DFT results

1. BaH$_2$S$_2$ (#36): r2SCAN, of the electrons alone, at long wavelengths linear birefringence 0.055, index of refraction 1.889
2. NbP$_3$O$_{10}$ (#14): r2SCAN, of the electrons alone, at long wavelengths index of refraction 1.599, linear birefringence 0.087
3. zinc cyanamide (ZnCN$_2$) (#160): HSE06 mean atomic volume 13 Å3/atom; vs experiment: ZnCN2 (I-42d): volume = 13.16 Å³/atom (293 K, diffraction)
4. HgPtSeS (Cm): a calculation of effective masses (r2SCAN on HSE06's structure, without spin-orbit coupling) avg. m$_h$* 0.72 m0, electron effective mass for density of states calculations 1.59 m0, lightest principal electron mass 0.25 m0, maximum directional electron effective mass 2.31 m0, splitting between the lowest and next conduction bands at the conduction band minimum 1.23 eV, hole density-of-states effective mass 2.95 m0
5. CaNiAs (#194): r2SCAN calculated band-gap energy 0.0 eV
6. Pt$_2$MnAl (#225): r2SCAN crystal density 13.37 g cm⁻³, cohesive energy per atom 5.41 eV/atom, electronic density of states at the Fermi level N(E$_F$) 0.33 per eV per atom
7. BiC$_2$O$_3$ (#12): r2SCAN high-frequency dielectric constant 4.36
8. BaPd$_2$P$_2$ (#123): r2SCAN+rVV10 width of the hyperbolic energy window 0.00 eV, C* value in CIELAB colour space 2, CIE L* 64, CIELAB a* -1, CIE 1976 colour parameter b* 1, smallest principal value of ħω_p 3.55 eV
9. NiAs2 (C2/c): derived from perturbation theory for the dielectric response (r2SCAN) maximum principal refractive index n$_{max}$ 5.19, ⟨Z*⟩(Ni) -2.29 e
10. La2BeN2 (I4/mmm): linear response in PBEsol λ$_e$-ph 0.84
11. Na4HgP2 (R-3m): r2SCAN+rVV10 with independent particles and HSE06's gap IPA optical dielectric constant 5.94, spread of the absorption onset energy E$_{onset}$ between polarisations 0.16 eV, α at λ = 589 nm 1.16 per μm
12. MgAuGa (#189): r2SCAN heat of formation -0.4 eV/atom
13. monoclinic nitrogen tetroxide: the Bethe-Salpeter equation (on r2SCAN's bands) E$_b$^BSE (lowest singlet exciton) 3.510 eV, exchange splitting between the lowest singlet and triplet excitons 500.4 meV
14. Cs3PO4 (Imm2): r2SCAN magnetization M 0.0 μB per atom
15. Ti$_2$CF$_2$ (#164): PBEsol+Gutzwiller m*/m$_{band}$ (Gutzwiller approximation) 1.09, Sommerfeld coefficient γ per formula unit in the Gutzwiller approximation 5.5 mJ/(mol K²), single-component local moment m$_{rms}$ of the most magnetic site within the Gutzwiller approximation (GA) 1.46 μB
16. rubidium metatitanate (Rb$_2$TiO$_3$) (#63): r2SCAN mean atomic volume 17 Å3/atom
17. tin diiodide (SnI$_2$) (#12): r2SCAN+rVV10, averaged at 300 K avg. m$_h$* 0.709 m0
18. NaAsSe2 (C2/c): r2SCAN (remark: without LO-TO splitting) highest optical phonon frequency at Γ 259 1/cm
19. LuHf$_2$Rh$_2$Sb$_3$ (#156): r2SCAN calculated minimum direct band gap 0.76 eV
20. TiAl$_4$C$_4$ (#166): r2SCAN crystal density 3.61 g cm⁻³, E$_{compound}$ − E$_{competing}$ phases 235 meV/atom, cohesive energy per atom 5.66 eV/atom, electronic density of states at the Fermi level N(E$_F$) 0.10 per eV per atom
21. InBH4 (F-43m): r2SCAN magnetization M 0.0 μB per atom
22. tantalum trioxide (TaO$_3$) (#221): r2SCAN crystal density 6.28 g cm⁻³, E$_{compound}$ − E$_{competing}$ phases 310 meV/atom, cohesive energy per atom 6.52 eV/atom, electronic density of states at the Fermi level N(E$_F$) 0.39 per eV per atom
23. LuAlF$_6$ (#148), gap: HSE06, wavelength: 589, thickness: 500: an independent-particle absorption spectrum (r2SCAN, shifted to HSE06's gap) calculated offset of the absorption edge above E$_g$ 0.12 eV, refractive index at 589 nm 1.40, Δn at 589 nm 0.000
24. lithium metaarsenite (LiAsO$_2$) (#45): r2SCAN, of the electrons alone, at long wavelengths index of refraction 1.746, linear birefringence 0.197
25. Ca6N3H2I (P-3m1): r2SCAN+rVV10 mean atomic volume 18 Å3/atom
26. AlRhO3 (P63/mmc), temperature: 300, grain: 20: PBEsol proportion of heat-carrying phonon scattering caused by 4-phonon interactions at 300 K (Peierls-Boltzmann equation, DFT-PBEsol) 2 %, mean free path at which the normalised cumulative κ$_{ph}$ reaches 0.5 at 300 K in PBEsol BTE calculations 112.3 nm
27. cubic perovskite SrWO$_3$: r2SCAN mean atomic volume 13 Å3/atom
28. NaCaVO$_4$ (#63): PBEsol crystal density 3.07 g cm⁻³
29. antiperovskite Ti$_3$InC: r2SCAN crystal density 5.93 g cm⁻³, E$_{compound}$ − E$_{competing}$ phases -10 meV/atom, cohesive energy per atom 5.46 eV/atom, electronic density of states at the Fermi level N(E$_F$) 0.63 per eV per atom
30. Cu$_2$Mg$_2$Se$_3$ (#166): HSE06+D3 magnetization M 0.0 μB per atom
31. Li3TmZn5 (P-3m1): r2SCAN shear modulus of elasticity 32 GPa, Young's modulus 80 GPa
32. Ba$_6$CdSn$_3$Nb$_2$O$_{18}$ (#87): an optimally tuned hybrid with spin-orbit coupling calculated band-gap energy 3.8 eV